## Y2O3 (space group R-3c)
PBEsol results
elastic constant C44: 65.72 GPa
highest zone-centre vibration of the computed cell: 578.3 cm⁻¹
Poisson's ratio (Hill average): 0.308
longitudinal speed of sound in a polycrystal: 6.663 km/s
transverse speed of sound in a polycrystal: 3.510 km/s
elastic Debye temperature: 481.7 K
measured: Y2O3 (Ia-3): Poisson's ratio = 0.295 (293 K), longitudinal speed of sound = 6.88 km/s (at room temperature, by a pulse-echo method, on a polycrystal); Y2O3 (cubic, Ia-3): transverse speed of sound = 3.609 km/s (polycrystal, 298 K, resonance), Debye temperature = 465 K (single crystal)

## NiPt3 (space group R-3m)
optB86b-vdW results
remark: doubtful
net moment: 0.2 μB per atom

## PtIn2 (space group I4/mcm)
HSE06 results
energy of formation: -0.5 eV per atom

## Ti2WAl (space group P4/mmm)
LDA results
lowest optical phonon at the zone centre (negative if imaginary): 191.1 cm⁻¹

## Co2Si3 (space group P-3m1)
PBEsol results
resistivity at 300 K: 23 μΩ cm

## Li2ZnSiS2Se2 (space group C2)
PBEsol results
lowest optical phonon at the zone centre (negative if imaginary): 81.57 cm⁻¹
mean electronic relative permittivity: 5.355
long-wavelength refractive index (mean over directions): 2.314

## K2Be2PAs (space group P-6m2)
PET-OMat-S (machine-learned potential) results
elastic constant C44: 17.59 GPa
Poisson's ratio (Hill average): 0.206
longitudinal speed of sound in a polycrystal: 5.677 km/s
transverse speed of sound in a polycrystal: 3.453 km/s
elastic Debye temperature: 404.9 K

## KNa2BiO4 (space group I-42m)
PBEsol results
remark: without LO-TO splitting
top optical phonon: 605 cm⁻¹

## ordered BaAs0.25P2.75 (space group P1)
PBEsol results
mean electronic relative permittivity: 11.13
long-wavelength refractive index (mean over directions): 3.336

## Cs5F4Br (space group C2/m)
r2SCAN results
remark: without LO-TO splitting
top optical phonon: 200 cm⁻¹

## BaPtSO6 (space group P312)
r2SCAN results
density: 6.291 g/cm³
mean distance to the nearest neighbour: 1.826 Å
lattice constant a: 4.953 Å
lattice constant c: 5.721 Å
mean distance from the S site to its 6 nearest neighbours: 1.682 Å

## TiAuAg2 (space group I4/mmm)
PET-OMat-S (machine-learned potential) results
energy of formation: -0.1 eV per atom

## NaAgTiF6 (space group P312)
PBEsol results
shear modulus (Hill average): 9.14 GPa
Young's modulus (Hill average): 24.69 GPa
elastic constant C11: 49.74 GPa
elastic constant C12: 31.34 GPa
elastic constant C13: 16.87 GPa

## wurtzite CdSe (space group P63mc), +2% biaxial strain in the (10-10) plane, other dimensions held
PET-OMat-S (machine-learned potential) results
lowest optical phonon at the zone centre (negative if imaginary): 38.70 cm⁻¹

## ordered AlAs0.25Sb0.75 (space group P-4m2)
TM results
hole mass (harmonic mean over directions): 0.218 m_e

## MgCd2Hg2S5 (space group Imm2)
PBEsol results
lowest optical phonon at the zone centre (negative if imaginary): 24.22 cm⁻¹

## Rb2TiBr4I2 (space group C2/m)
HSE06 results
volume: 38 Å³ per atom

## Si4CGe3 (space group Amm2), at 12 GPa
r2SCAN results
density of states within about 0.2 eV of the Fermi level: 0.058 states/eV per atom

## γ-TaNO, -1.6% biaxial strain in the (001) plane
r2SCAN results
volume: 13 Å³ per atom
measured: unstrained TaNO (C2/m): volume = 13.51 Å³/atom (diffraction)

## Sr2TeS (space group P4/mmm)
DD-PBE0 results
calculated band gap: 3.0 eV

## Hg2BeSSe2 (space group P3m1)
r2SCAN results
remark: without LO-TO splitting
top optical phonon: 603 cm⁻¹

## IrRu (space group Pmma)
PBEsol results
volume: 14 Å³ per atom

## KLaSrF6 (space group P3)
HSE06 results
remark: doubtful
hole mass (harmonic mean over directions): 2.152 m_e

## PtCu3 (space group Pm-3m), +3% uniaxial strain along [110], other dimensions held
r2SCAN results
mean distance to the nearest neighbour: 2.605 Å
shortest distance from Cu to its first shell of neighbours: 2.605 Å
longest distance from Cu to its first shell of neighbours: 2.683 Å

## Zr2Pd4ZnAl (space group P-3m1)
HSE06 results
density of states within about 0.2 eV of the Fermi level: 0.544 states/eV per atom

## InGa4As2Sb3 (space group Imm2)
PBEsol results
elastic Debye temperature: 260.8 K

## Ti3TaAl4 (space group C2/m)
EAM (force field) results
lowest optical phonon at the zone centre (negative if imaginary): -54.30 cm⁻¹

## C49 TiSi2, -2% biaxial strain in the (100) plane
HISS results
calculated band gap: 0.0 eV
measured: unstrained TiSi2 (C49, Cmcm): band gap = 0 eV (metallic, no gap)

## SrGaN (space group P4/nmm)
PBEsol results
density of states within about 0.2 eV of the Fermi level: 0.173 states/eV per atom
Drude plasma energy (mean over directions): 3.429 eV
Drude plasma energy (in the basal plane): 3.898 eV
Drude plasma energy (along c): 2.209 eV
resistivity times mean free path, ρλ (mean over directions): 29.85 10⁻¹⁶ Ω m²
resistivity times mean free path, ρλ (in the basal plane): 24.61 10⁻¹⁶ Ω m²

## Zn2SnSe4 (space group I-4)
PBEsol results
elastic constant C13: 28.10 GPa
elastic constant C33: 56.35 GPa
elastic constant C44: 29.20 GPa
Poisson's ratio (Hill average): 0.259
longitudinal speed of sound in a polycrystal: 3.561 km/s
transverse speed of sound in a polycrystal: 2.030 km/s

## Co5Ga (space group Cmmm)
MACE-MPA-0 (machine-learned potential) results
volume: 11 Å³ per atom

## FePt2Cd (space group P4/mmm)
SOGGA results
net moment: 0.9 μB per atom